DFT results

mBEEF predicts that monoclinic Cs4AuI2Cl (P2/m, #10) has a volume per atom of 54.1 Å3/atom. GGA-PBEsol predicts that L21 Co2FeAl (ε_[111] = +1.5%, uniaxial) has an electronic density of states near the Fermi level (within about 0.2 eV) of 0.278 states/eV per atom, an average v_F of 6.015 10⁵ m/s, a near-E_F spin polarization of 56.67 %, a maximum spin magnetic moment on a single atom of 2.740 μ_B, a strain energy per atom of 2.744 meV/atom and a uniaxial stress (tension positive) of 5.164 GPa. When CoFe0.5Al0.5 (Pm-3m) is measured, the ordered moment is 2.68 μB (film, 10 nm, for Fe, 300 K, XMCD sum rules). HSE06 predicts that tetragonal LaCoNiAs2 (I-4m2, #119) (remark: doubtful) has a bulk modulus K of 96 GPa. r²SCAN predicts that tetragonal ordered W0.25Mo0.75 (P4/nmm, #129) has an electrical resistivity at 300 K of 6.4 micro-ohm cm. HSE06 gives cubic RhLiCu4 (F-43m, #216) a ν_H of 0.302, a polycrystalline longitudinal sound velocity of 4.841 km/s, a speed of sound (shear waves, polycrystal) of 2.577 km/s and a Debye temperature from elastic constants of 365.8 K. HSE06 gives tetragonal BaGa6 (P4/mmm, #123) a formation energy per atom of -0.28 eV/atom. OFR2 predicts that cubic VCu3 (Pm-3m, #221) (keeping the VIr3 lattice) has an electronic density of states near the Fermi level (within about 0.2 eV) of 0.612 states/eV per atom, an average v_F of 3.809 10⁵ m/s, a near-E_F spin polarization of 1.01 % and a maximum spin magnetic moment on a single atom of 2.286 μ_B. GGA-PBEsol predicts that tetragonal ordered Hf0.5Ti0.5Al (P4/mmm, #123) (+3% shear deformation between [001] and [110]) has an electronic density of states near the Fermi level (within about 0.2 eV) of 0.823 states/eV per atom, an average v_F of 4.056 10⁵ m/s, a strain energy per atom of 5.374 meV/atom and a shear stress σ_s of 3.361 GPa. GGA-PBEsol predicts that cubic Nb6RuIr (Pm-3, #200) has an electronic density of states near the Fermi level (within about 0.4 eV) of 0.717 states/eV per atom, a shear modulus (VRH average) of 100.1 GPa, an E_Hill of 262.9 GPa, a highest Gamma-point phonon wavenumber of the calculated cell of 307.4 1/cm, an enthalpy of mixing ΔH_mix from the Pm-3n end members Nb3Ir and Nb3Ru of -4.230 meV/atom and a ν_H of 0.313. MACE-MPA-0 (machine-learned potential) predicts that orthorhombic Al2ZrO5 (Cmcm, #63) (biaxial ε_∥ = -1%, (001) plane) has a strain energy per atom of 2.036 meV/atom and a ⟨σ_∥⟩ (tension positive) of -2.839 GPa. PET-OMAD-S+D3(BJ) (machine-learned potential) predicts that monoclinic ScAlTe3 (P21/m, #11) has a formation energy per atom of -0.68 eV/atom. SCAN+rVV10 predicts that Rh5Zn (Cmmm) has an electronic density of states near the Fermi level (within about 0.2 eV) of 1.230 states/eV per atom.